HSE06 gives TaHfBaRbO₆ (Cmcm) a calculated least direct gap of 3.57 eV.

HSE06 predicts that Ce4PtO9 (Fmmm) has a calculated least direct gap of 2.09 eV.

HSE06 gives MgHfN₂ (magnesium hafnium nitride) (I4₁/amd) a calculated least direct gap of 1.78 eV.

HSE06 predicts that MnBe2P2 (P42/nmc) has a calculated least direct gap of 1.49 eV.

r2SCAN gives TlAuS₂ (thallium gold sulfide) (P42₁2) a calculated least direct gap of 0.72 eV and a calculated band gap with spin-orbit coupling of 0.00 eV.

HSE06 predicts that CsDyMgSe₃ (cesium dysprosium magnesium selenide) (Cmcm) (remark: 4f levels left out) has a calculated least direct gap of 3.34 eV and a calculated band gap with spin-orbit coupling of 3.14 eV.

HSE06 predicts that Ag₂SiO₃ (P2₁2₁2₁) has a calculated least direct gap of 2.03 eV and a calculated band gap with spin-orbit coupling of 2.01 eV.

In experiments on ZnS (P63mc), the band gap is 3.87 eV and the density is 4.09 g/cm³ (wurtzite 2H, X-ray density). HSE06 predicts that wurtzite ZnS has a calculated least direct gap of 3.35 eV, a density of 4.05 g/cm³ and an energy above competing phases of -602 meV/atom.

HSE06 predicts that HfGdO₂N (Pnma) has a calculated least direct gap of 3.44 eV.

HSE06 gives Ca₂Sr₂KN₂ClF₂ (R3m) a calculated least direct gap of 2.67 eV and a calculated band gap with spin-orbit coupling of 2.59 eV.

HSE06 gives Mg₂C₃ (magnesium carbide) (C2/m) a calculated least direct gap of 3.10 eV.

HSE06 predicts that CrSiTeO₈ (P-1) has a calculated least direct gap of 4.02 eV and a calculated band gap with spin-orbit coupling of 3.93 eV.